Computed values

N₅Sc₃Y₂ (#71) was studied in PET-MAD-S 1.6 (machine-learned potential) (remark: without LO-TO splitting), where its highest zone-center phonon frequency equals 624 cm⁻¹.
A 2D form of SSeW (+2.4% biaxial strain in its plane) was studied in PET-OMAD-S (machine-learned potential) (remark: without LO-TO splitting), where its highest zone-center phonon frequency equals 403 cm⁻¹.
Within MACE-MPA-0 (machine-learned potential), HfSi₂W (#187) (on the lattice of WTiSi2) (remark: without LO-TO splitting) is found to have a highest zone-center phonon frequency of 349 cm⁻¹.
B2 BrRb (+2.25% uniaxial strain along [110]) was studied in SevenNet-l3i5+D3(BJ) (machine-learned potential) (remark: without LO-TO splitting), where its highest zone-center phonon frequency equals 81 cm⁻¹. As measured, BrRb (Fm-3m) has a highest zone-centre phonon of 88 cm⁻¹ (film, far-infrared transmission).
Within MACE-MPA-0 (machine-learned potential), CHgOSn (#160) (+3.6% shear strain between [1-100] and [0001]) (remark: without LO-TO splitting) is found to have a highest zone-center phonon frequency of 558 cm⁻¹.
CdI2-type Br₂Fe was studied in rev-vdW-DF2 (remark: without LO-TO splitting), where its highest zone-center phonon frequency equals 220 cm⁻¹.
Within RPBE, Ga₃PSb₂ (#119) (on the lattice of In3PSb2) (remark: without LO-TO splitting) is found to have a highest zone-center phonon frequency of 233 cm⁻¹.
F₄RbTl (#127) was studied in PET-MAD-S 1.6 (machine-learned potential) (remark: without LO-TO splitting), where its highest zone-center phonon frequency equals 528 cm⁻¹.
Rh₂TaV (#123) was studied in PET-OMat-S (machine-learned potential) (remark: without LO-TO splitting), where its highest zone-center phonon frequency equals 255 cm⁻¹.
CN₂Ta₆ (#12) was studied in PET-OMat-S (machine-learned potential) (remark: without LO-TO splitting), where its highest zone-center phonon frequency equals 641 cm⁻¹.
rock-salt TiN (Fm-3m) was studied in r²SCAN+D3(BJ)-ATM (remark: without LO-TO splitting), where its highest zone-center phonon frequency equals 530 cm⁻¹.
Within PET-OMat-S (machine-learned potential), CdPbSeTe (#160) (-1.6% uniaxial strain along [0001]) (remark: without LO-TO splitting) is found to have a highest zone-center phonon frequency of 125 cm⁻¹.
delta-H₂Hf was studied in MACE-MPA-0 (machine-learned potential) (remark: without LO-TO splitting), where its highest zone-center phonon frequency equals 1280 cm⁻¹.
KYTi2O6 (P4/mmm) was studied in MACE-MPA-0 (machine-learned potential) (remark: without LO-TO splitting), where its highest zone-center phonon frequency equals 793 cm⁻¹.
GaSe (I4/mcm) was studied in PET-OMAD-S (machine-learned potential) (remark: without LO-TO splitting), where its highest zone-center phonon frequency equals 272 cm⁻¹. In experiments on GaSe (ε, P-6m2), the highest zone-centre phonon is 308 cm⁻¹ (298 K, A1' mode, Raman).
C₃GePb₄ (#38) was studied in PET-MAD-S 1.6 (machine-learned potential) (remark: without LO-TO splitting), where its highest zone-center phonon frequency equals 462 cm⁻¹.
Within PET-OMat-S (machine-learned potential), AsPSnZn₂ (#99) (remark: without LO-TO splitting) is found to have a highest zone-center phonon frequency of 217 cm⁻¹.
Within PET-MAD-S 1.6+D3(BJ) (machine-learned potential), GaIn₃S₂Se₂ (#156) (remark: without LO-TO splitting) is found to have a highest zone-center phonon frequency of 301 cm⁻¹.
CsRb (P4/mmm) was studied in DFT (PBE) (remark: without LO-TO splitting), where its highest zone-center phonon frequency equals 43 cm⁻¹.
Within EAM (force field), cubic Laves phase Au₂Pb (-1.6% biaxial strain in the (001) plane) (remark: without LO-TO splitting) is found to have a highest zone-center phonon frequency of 132 cm⁻¹.
SiGe (R-3m) (+1% uniaxial strain along [11-20]) was studied in Tersoff (force field) (remark: without LO-TO splitting), where its highest zone-center phonon frequency equals 504 cm⁻¹. In the lab, Si0.5Ge0.5 (diamond-type random alloy, Fd-3m) shows a highest zone-centre phonon of 490 cm⁻¹ (film, 300 K, Raman scattering).
In2Ga2As3Sb (Pm) was studied in PET-MAD-S 1.6 (machine-learned potential) (remark: without LO-TO splitting), where its highest zone-center phonon frequency equals 249 cm⁻¹.
Within PBE+D3(BJ), AsHg₂I (#160) (remark: without LO-TO splitting) is found to have a highest zone-center phonon frequency of 189 cm⁻¹.
Cd₂GeO₆Sn (#146) was studied in MACE-MPA-0 (machine-learned potential) (remark: without LO-TO splitting), where its highest zone-center phonon frequency equals 675 cm⁻¹.